In the lab, FeVO4 (Cmcm) shows a volume of 11.86 Å³/atom (diffraction). When FeVO4 in F222 is calculated with HSE06, the volume per atom is 10.9 Å3/atom. We ran r²SCAN+rVV10 on MnCo2 in Fd-3m and found that its volume per atom is 12.1 Å3/atom. When ZrPtIn in F-43m is calculated with LDA, the volume per atom is 20.9 Å3/atom. We ran PBEsol on Hf2C in P-3m1 and found that its volume per atom is 16.1 Å3/atom.